CsVO₃ (cesium vanadium trioxide) (Pbcm) / DFT-PBE / formation energy per atom: -2.38 eV/atom
BaGa₂O₄ (barium gallate) (Ama2) / r2SCAN+U / average volume per atom: 15.8 Å³/atom
MoNaRb₂F₆ (Fm3̄m) / r2SCAN+U / calculated energy gap: 4.61 eV
TiOF₂ (titanyl fluoride) (R3̄) / DFT-PBEsol / magnetic moment per atom: 0.00 μB/atom
V₅CN₄ (Amm2) / DFT-PBE / average volume per atom: 8.7 Å³/atom
NaLu5S8 (C2/m) / DFT-r2SCAN / magnetic moment per atom: 0.00 μB/atom
Ga₂Ni₂La (I4/mmm) / DFT-r2SCAN / average volume per atom: 17.6 Å³/atom
AlCu (P2₁3) / DFT-r2SCAN / average volume per atom: 13.3 Å³/atom; vs observed: AlCu (C2/m): volume = 14.03 Å³/atom (diffraction)
BaAlF₅ (barium aluminum pentafluoride) (Immm) / DFT-r2SCAN / average volume per atom: 13.3 Å³/atom; vs observed: BaAlF5 (P212121): volume = 13.55 Å³/atom (diffraction)
ThCCl (C2/m) / HSE06+D3 / formation energy per atom: -1.39 eV/atom
perovskite potassium vanadium trifluoride, element: V / r2SCAN+U+V / mean r2SCAN linear-response U: 5.92 eV / r2SCAN linear-response inter-site V averaged over the ligands: 1.75 eV
AlNaSi (P4/nmm) / DFT-PBE / average volume per atom: 21.0 Å³/atom; vs observed: volume = 21.03 Å³/atom (diffraction)